First-principles data

Ga4Al2N3As3 (space group P3m1), -1% (0001) biaxial strain by PET-MAD-S 1.6 (machine-learned potential) -> V/N 16.1 Å³/atom
HfZrSe4, 2D slab by HSE06@PBE -> theoretical band gap E_g 1.19 eV
HfTe2, 2D slab, in the VTe2 lattice by DFT-LDA (remark: doubtful) -> density of states within about 0.2 eV of the Fermi energy 0.603 states/eV per atom
Fe3PtNi4 (space group P4/mmm), under uniaxial strain of +1% in the [001] direction, other dimensions fixed by DFT (PBEsol) -> mean nearest-neighbor separation 2.507 angstrom, min. Pt–1NN distance 2.530 angstrom, longest Pt–X distance (X = first-shell neighbor) 2.560 angstrom
InGa3Se3S (space group P3m1) by PBE+D3(BJ) -> conduction-band effective mass 0.12 m_0
LaCuOS (space group P4/nmm) by AM05 -> V/N 16.4 Å³/atom [experimental value: volume = 17.00 Å³/atom (diffraction)]
TaNbSb2 (space group Imm2) by MACE-MPA-0+D3(BJ) (machine-learned potential) -> heat of formation -0.06 eV/atom
LiPbBi (space group F-43m) by WC -> density of states within about 0.2 eV of the Fermi energy 0.264 states/eV per atom, mean Fermi velocity ⟨v_F⟩ 5.361 10⁵ m/s
PtPdSi (space group I-4m2) by DFT (PBEsol) -> theoretical band gap E_g 0.00 eV
MgZnO2 (space group P3m1), +1% (0001) biaxial strain by DFT-LDA -> cell length a 3.259 angstrom, unit-cell parameter c 15.06 angstrom, density ρ 4.373 g cm⁻³, mean nearest-neighbor separation 1.958 angstrom, min. Zn–1NN distance 1.959 angstrom, longest Zn–X distance (X = first-shell neighbor) 1.979 angstrom
InBN2 (space group R3m), under 10 GPa by GW (G₀W₀@PBE) -> theoretical band gap E_g 1.69 eV
B20 MnSi (space group P213), -0.8% biaxial strain in the (001) plane by DFT (PBE) -> net spin moment 0.47 μB per atom [experimental value: unstrained MnSi (P213): saturation moment per atom = 0.2 μB (below Curie temperature)]
L12 PdCu3 by PET-OMAD-S (machine-learned potential) (remark: without LO-TO splitting) -> top zone-centre optical mode 244 cm^-1
MnFe2Pt (space group Pmm2), (100) in-plane biaxial strain of +3%, no out-of-plane cell relaxation by DFT (PBE) -> mean nearest-neighbor separation 2.604 angstrom, min. Fe–1NN distance 2.538 angstrom, longest Fe–X distance (X = first-shell neighbor) 3.143 angstrom
rocksalt CaTe, under 0.5 GPa by DFT (PBE) -> hole conductivity effective mass (directional harmonic mean) 0.324 m_0
HfZrO4 (space group Pmmn) by HSE06@PBE -> theoretical band gap E_g 6.24 eV
Mg5S4Se (space group R3m) by PET-OMAD-S (machine-learned potential) -> Voigt–Reuss–Hill shear modulus 16.15 GPa, Young's modulus E in the Hill approximation 44.02 GPa, C11 80.82 GPa, C12 42.74 GPa, C13 37.53 GPa, C33 85.64 GPa
CoTi (space group Pm-3m) by r²SCAN+rVV10 -> density of states within about 0.2 eV of the Fermi energy 0.605 states/eV per atom, mean Fermi velocity ⟨v_F⟩ 4.339 10⁵ m/s, degree of spin polarisation around E_F 65.95 %, maximum local spin moment 1.297 μ_B
In4AlSb5 (space group R3m) by PET-MAD-S 1.6+D3(BJ) (machine-learned potential) -> C44 19.77 GPa, VRH Poisson's ratio 0.293, empirical Vickers hardness estimate 3.337 GPa, longitudinal sound speed in the polycrystalline material 3.720 km s⁻¹, v_t (polycrystal) 2.011 km s⁻¹, θ_D from the mean sound velocity 207.8 K
Sn2Ge3Se5 (space group C2/m) by rev-vdW-DF2 -> V/N 25.3 Å³/atom
4H-SnSe2 (space group P63mc) by r²SCAN+D3(BJ) -> theoretical minimum direct band gap 0.808 eV [experimental value: SnSe2 (CdI2 type, P-3m1): smallest direct gap = 1.97 eV (single crystal, 77 K, allowed direct transitions, optical absorption edge)]
Mo2SSe3 (space group P-3m1), P-3m1 atomic arrangement with 20% mixed pairs by PET-OMAD-S+D3(BJ) (machine-learned potential) -> heat of formation -0.79 eV/atom
Ca2Sc2CAs2 (space group P-6m2), +3.6% uniaxial strain along [0001] by DFT (PBEsol) (remark: without LO-TO splitting) -> top zone-centre optical mode 414 cm^-1
HfTi2VS8 (space group Pmmm) by HSE06 hybrid DFT -> theoretical band gap E_g 0.00 eV